Calculated properties

crystal	symmetry	system	method	remark	result	measured
Ge7 S1 Te6	R-3m, #166	-	MACE-MPA-0 (machine-learned potential)	without LO-TO splitting	highest zone-center phonon 191 cm-1	-
magnesium ditelluride (MgTe<sub>2</sub>)	I4/mcm, #140	-	DFT (PBEsol)	-	lowest optical phonon at the zone centre (negative if imaginary) 30.73 cm⁻¹	-
TiTaZnC	R3m	-	DFT-LDA	-	calculated band gap 0.00 eV	-
RbBrCl2	P63/mmc	-	HISS	-	calculated band gap 4.44 eV	-
TiRhAs	F-43m	-	DFT (PBEsol)	-	volume 16.5 Å³/atom	TiRhAs (Pnma): volume = 14.88 Å³/atom (diffraction)
SrAg2PbCl6	R-3	at 4.5 GPa	r2SCAN+rVV10	-	calculated smallest direct gap 3.849 eV	-
Ba2 S1 Te3	P1, #1	-	r2SCAN meta-GGA	-	volume 38.8 Å³/atom	-
CoPt2Pd2	I4mm	-	SevenNet-l3i5 (machine-learned potential)	without LO-TO splitting	highest zone-center phonon 236 cm-1	-
Mo1 S1 Se1	Cm, #8	(100)-plane biaxial strain: +0.75%	r2SCAN+D3(BJ)	-	energy relative to the unstrained cell 1.688 meV/atom; mean in-plane stress, positive in tension 1.860 GPa	-
C1 Ge7	Cm, #8	-	SevenNet-0 (machine-learned potential)	doubtful: it relaxed to a cell whose proportions differ from the given one's by over 8%	bulk modulus 54 GPa	-
In3AlP3Bi	Cm	-	PET-OMat-S+D3(BJ) (machine-learned potential)	-	formation energy -0.12 eV/atom	-
Br3 Fr1 Mn1	P6<sub>3</sub>/mmc, #194	-	DFT (PBEsol)	not the ground state	electron effective mass 1.37 m_e	-